First-principles data

Sn2GeSi11 in Cm, Pb_Sn (site 1 of 2), on 1 of 6 sublattice sites; HSE06 hybrid DFT; calculated widest gap near the Fermi level: 0.418 eV; calculated gap between filled and empty levels: 0.418 eV
Zn5Hg2CdS8 in P3m1; MS-B86bl; calculated widest gap near the Fermi level: 0.733 eV; calculated gap between filled and empty levels: 0.733 eV
ZnVO3 in Cmcm, Cl substituting for O (4-fold site), 1 in 18; DD-PBE0 (remark: doubtful); calculated widest gap near the Fermi level: 1.435 eV
TlScCs2I6 in R-3; WC; calculated widest gap near the Fermi level: 2.304 eV; calculated gap between filled and empty levels: 2.304 eV
Be2NaRb3F8 in P-3m1; DD-r2SCANH; calculated widest gap near the Fermi level: 13.08 eV; calculated gap between filled and empty levels: 13.08 eV
RuScSr2O6 in R-3, N_O, on 1 of 18 sublattice sites; HSE06 hybrid DFT (remark: not the ground state; doubtful: the cell isn't fully relaxed); calculated widest gap near the Fermi level: 1.559 eV; calculated gap between filled and empty levels: 1.559 eV; net spin moment of the cell: 6 μB; largest spin moment on one atom: 1.833 μB
Al3GaIn2P6 in C2, Al_In^× (site 1 of 2), 36-site supercell; evGW@r2SCAN; calculated widest gap near the Fermi level: 2.231 eV; calculated gap between filled and empty levels: 2.231 eV
chalcopyrite CuInS2 in I-42d, Ir substituting for In, 1 in 10; r2SCAN meta-GGA; calculated widest gap near the Fermi level: 0.409 eV; calculated gap between filled and empty levels: 0.000 eV; vs lab value: undoped CuInS2 (chalcopyrite, I-42d): band gap = 1.53 eV (single crystal, 300 K, spectroscopic ellipsometry)
RhScSr3O6 in R-3c; B3LYP; calculated widest gap near the Fermi level: 4.510 eV; calculated gap between filled and empty levels: 4.510 eV
Al6As5Sb in Pmm2, V_Al^× (site 2 of 4), 48-site supercell; HSE06 hybrid DFT; calculated widest gap near the Fermi level: 1.417 eV; calculated gap between filled and empty levels: 0.000 eV
barite-type barium chromate(VI), W_Cr, on 1 of 8 sublattice sites; HSE06 hybrid DFT; calculated widest gap near the Fermi level: 4.577 eV; calculated gap between filled and empty levels: 4.577 eV; vs lab value: undoped BaCrO4 (Pnma): band gap = 2.63 eV (powder, UV-visible diffuse reflectance)
RhAsS in Pca21, Ni_Rh, on 1 of 8 sublattice sites; r2SCAN+rVV10; calculated widest gap near the Fermi level: 0.573 eV; calculated gap between filled and empty levels: 0.000 eV; vs lab value: undoped RhAsS (phase not stated): band gap = 1.2 eV
Ir2ZnSe4 in I41/amd; HSE06 hybrid DFT; calculated widest gap near the Fermi level: 1.651 eV; calculated gap between filled and empty levels: 1.651 eV
WZr3N6 in Cmc21; HSE06 hybrid DFT; calculated widest gap near the Fermi level: 2.501 eV; calculated gap between filled and empty levels: 2.501 eV
M'-yttrium orthotantalate in P2/c, Fe_Ta, on 1 of 4 sublattice sites; GAM; calculated widest gap near the Fermi level: 1.159 eV; calculated gap between filled and empty levels: 1.159 eV; vs lab value: YTaO4 (P2/c): optical gap = 5.1 eV (at an unstated temperature, from absorption and luminescence, on a powder)
AuGaTe2 in I-42d; HSE06 hybrid DFT; calculated widest gap near the Fermi level: 0.210 eV; calculated gap between filled and empty levels: 0.210 eV